Calculated properties

When Bi2STeCl2 (space group P3m1, No. 156) (+1% axial strain in the [0001] direction) is calculated with PET-MAD-S 1.6+D3(BJ) (machine-learned potential), the average volume per atom is 30.5 Å3/atom.

We ran PBEsol on SrIrCoSi2 (space group I-4m2, No. 119) and found that its in-plane ρλ product is 22.60 10⁻¹⁶ Ω m², its ρ × λ parallel to the c axis is 14.48 10⁻¹⁶ Ω m², its polycrystalline Poisson's ratio ν (Hill average) is 0.201, its polycrystalline longitudinal sound velocity is 5.212 km/s, its transverse elastic wave velocity in the polycrystal is 3.189 km/s and its elastic Debye temperature θD is 410.2 K.

Measurements on Ca (Fm-3m) find a volume of 43.63 Å³/atom (299 K, diffraction). We ran PET-OMAD-S (machine-learned potential) on beta-Ca and found that its average volume per atom is 40.1 Å3/atom.

We ran PBEsol on Fe2Ni2Al (space group R-3m) and found that its average volume per atom is 11.2 Å3/atom.

When Sc4C2SbAs (space group P-6m2, No. 187) is calculated with PBEsol, the formation energy from the elements is -0.86 eV/atom.

We ran r2SCAN on Nb2Pd3 (space group Immm) (+1.5% uniaxial strain along [010]) and found that its longest Nb–neighbour distance in the first coordination sphere is 2.984 angstrom and its mean transverse strain ε_trans is -0.591 %.

We ran AM05 on AuNiO2 (space group R-3m) and found that its N(E) within ~0.4 eV of EF is 0.611 states/eV per atom, its spin polarization near EF is 36.38 % and its maximum site-projected spin moment is 0.555 Bohr magnetons.

We ran PBEsol on Sc2Fe3Ir (space group R-3m, No. 166) and found that its formation energy from the elements is -0.47 eV/atom.

We ran r2SCAN on ZnAl2ZrN4 (space group Pm, No. 6) and found that its theoretical direct gap Eg,dir is 2.945 eV.

When KNa2PO4 (space group I-42m, No. 121) is calculated with PBEsol+D3(BJ), the theoretical direct gap Eg,dir is 4.857 eV.

When CsPb2F5 (space group I4/mmm, No. 139) (+1.6% axial strain in the [100] direction) is calculated with r2SCAN (remark: without LO-TO splitting), the highest optical phonon frequency at Γ is 313 1/cm.

In experiments on TlF (P4/nmm), the volume is 21.91 Å³/atom (diffraction). When TlF (space group P4/nmm, No. 129) is calculated with vdW-DF-cx, the average volume per atom is 21.5 Å3/atom.

Measurements on SrGa2O4 (P21/c) find a volume of 14.42 Å³/atom (diffraction). We ran PBEsol on SrGa2O4 (space group Fd-3m, No. 227) and found that its average volume per atom is 12.6 Å3/atom.

When CsClF6 (space group R-3) is calculated with r2SCAN+D3(BJ)-ATM, the average volume per atom is 16.9 Å3/atom.

We ran MACE-MPA-0 (machine-learned potential) on RbAu2PS4 (space group I222, No. 23) and found that its average volume per atom is 28.1 Å3/atom.

When Cu2HgPbS2Te2 (space group Fmm2, No. 42) is calculated with PET-MAD-S 1.6 (machine-learned potential), the bulk modulus K is 53 GPa.